PBE run on Li2ScTiRh4 (R-3m) finished: volume per atom = 14.3 A^3/atom
r²SCAN run on Cs2AuGaCl6 (Fm-3m) finished: volume per atom = 27.1 A^3/atom
PBE+D3 run on rock-salt calcium monosulfide, -0.75% biaxial strain in the (001) plane finished: volume per atom = 22.6 A^3/atom; vs measured: unstrained CaS (Fm-3m): volume = 23.03 Å³/atom (diffraction)
LDA run on chalcopyrite copper aluminum selenide finished: volume per atom = 20.9 A^3/atom; vs measured: volume = 21.54 Å³/atom (diffraction)
r²SCAN run on Al2S3 (Cc) finished: volume per atom = 21.9 A^3/atom
optB88-vdW run on ZrOSe (P2_13) finished: volume per atom = 16.8 A^3/atom
PBEsol run on ordered In0.25Al0.75As (Cm), -1% uniaxial strain along [001] finished: volume per atom = 24.0 A^3/atom
PBEsol run on HfC (R3m) finished: volume per atom = 15.4 A^3/atom
SevenNet-l3i5 (machine-learned potential) run on Co2Ir2GeSi3 (Pm) finished: volume per atom = 13.3 A^3/atom
PET-OMat-S (machine-learned potential) run on alpha-quartz-type ferric orthophosphate (P3_121), -1.5% biaxial strain in the (11-20) plane (remark: not the ground state) finished: volume per atom = 14.7 A^3/atom; vs measured: unstrained FePO4 (P3121): volume = 13.94 Å³/atom (diffraction)
Stillinger-Weber (force field) run on HgZnSeTe (P3m1) finished: volume per atom = 27.7 A^3/atom
PET-MAD-S 1.6 (machine-learned potential) run on ordered Ba0.5Sr0.5F2 (P4/mmm) finished: volume per atom = 18.0 A^3/atom
PBEsol run on VNbCP (P-6m2), -0.8% biaxial strain in the (10-10) plane finished: volume per atom = 12.0 A^3/atom
LDA run on Sc2GaN3 (I4/mmm) finished: volume per atom = 10.4 A^3/atom
MACE-MPA-0 (machine-learned potential) run on GdAuAl3 (I4mm) finished: volume per atom = 19.8 A^3/atom
PBEsol run on InVCSn (P3m1), at 1.5 GPa finished: volume per atom = 19.0 A^3/atom
PET-OMAD-S (machine-learned potential) run on Ca3LaGe8 (P-4m2), -0.5% biaxial strain in the (100) plane finished: volume per atom = 22.9 A^3/atom
MACE-MPA-0 (machine-learned potential) run on hafnium(IV) selenide (P4_2/nmc) finished: volume per atom = 24.0 A^3/atom
r²SCAN run on HfTa2NbC4 (Cm) finished: volume per atom = 11.4 A^3/atom
PBEsol run on ZrSnS4 (P-4m2) finished: volume per atom = 21.0 A^3/atom
Stillinger-Weber (force field) run on Hg2CdTe3 (Imm2) finished: volume per atom = 33.8 A^3/atom
PBE run on NaLaRu2O6 (I-42m), -1.6% biaxial strain in the (001) plane finished: volume per atom = 11.7 A^3/atom
r²SCAN run on wurtzite aluminum monophosphide finished: volume per atom = 20.5 A^3/atom
PBEsol run on GeSiO4 (I41md), -0.5% uniaxial strain along [110] finished: volume per atom = 8.6 A^3/atom
r²SCAN run on YScGaN3 (P3m1) finished: volume per atom = 11.7 A^3/atom
r²SCAN run on 2H-metallic silver, +1.5% biaxial strain in the (0001) plane finished: volume per atom = 17.6 A^3/atom; vs measured: unstrained Ag (P63/mmc): volume = 17.81 Å³/atom (diffraction)
PBEsol run on ferrous telluride (Cmcm) finished: volume per atom = 16.7 A^3/atom; vs measured: FeTe (P63/mmc): volume = 17.67 Å³/atom (diffraction)
r²SCAN run on pyrophanite (manganese metatitanate) (R-3) finished: volume per atom = 10.8 A^3/atom; vs measured: volume = 10.89 Å³/atom (diffraction)
LDA run on CuPt-ordered In0.5Ga0.5P, +3% biaxial strain in the (0001) plane finished: volume per atom = 23.3 A^3/atom
rigid-ion Morse (force field) run on ordered Ge0.25Si0.75O2 (P3), at 1.5 GPa finished: volume per atom = 17.3 A^3/atom
rigid-ion Morse (force field) run on Ba2SrZr2SnO9 (P3m1), at 8 GPa finished: volume per atom = 13.8 A^3/atom
PET-OMAD-S (machine-learned potential) run on TaNb4C5 (R-3m), +4.5% biaxial strain in the (0001) plane finished: volume per atom = 11.5 A^3/atom